At the PET-OMat-S (machine-learned potential) level, Cu2 Ga1 In1 O4 (P-3m1, No. 164) shows a volume of 12.8 Å³/atom.

At the PBE level, TiPt2NiSi4 (Pm) (+2% biaxial strain in the (010) plane) shows a volume of 15.0 Å³/atom.

According to SevenNet-l3i5 (machine-learned potential), Ge1 Pd2 Si1 (P2_1/m, No. 11) ((010) plane strained biaxially by +2.25%) has a volume of 16.1 Å³/atom.

According to PET-OMAD-S (machine-learned potential), Al1 N3 Sc1 Y1 (P3m1, No. 156) has a volume of 14.1 Å³/atom.

At the GFN1-xTB (tight binding) level, rock-salt TiN (+0.8% uniaxial deformation along [001]) shows a volume of 9.2 Å³/atom. In experiments on unstrained TiN (Fm-3m), the volume is 9.51 Å³/atom (diffraction).

According to rigid-ion Morse (force field), Cu1 O2 Sc1 (P-6m2, No. 187) has a volume of 11.1 Å³/atom. In the lab, Cu1 O2 Sc1 (P63/mmc) shows a volume of 12.79 Å³/atom (300 K, diffraction).

According to r²SCAN, B6 Ca1 (Pm-3m, No. 221) has a volume of 10.1 Å³/atom. In the lab, it shows a volume of 10.17 Å³/atom (diffraction).

At the PBEsol level, NaW2O4 (Fd-3m) (at 3 GPa) shows a volume of 11.6 Å³/atom.

At the PBEsol level, Al1 As2 Ga1 (Ima2, No. 46) shows a volume of 22.8 Å³/atom.

According to PET-MAD-S 1.6 (machine-learned potential), Ca2 O9 Sr1 Ti3 (Amm2, No. 38) has a volume of 11.6 Å³/atom.

At the PET-OMat-S (machine-learned potential) level, ScV2CoH6 (Amm2) shows a volume of 7.6 Å³/atom.

According to PBEsol, ScAl3O6 (R3) (-1% biaxial strain in the (0001) plane) has a volume of 9.1 Å³/atom.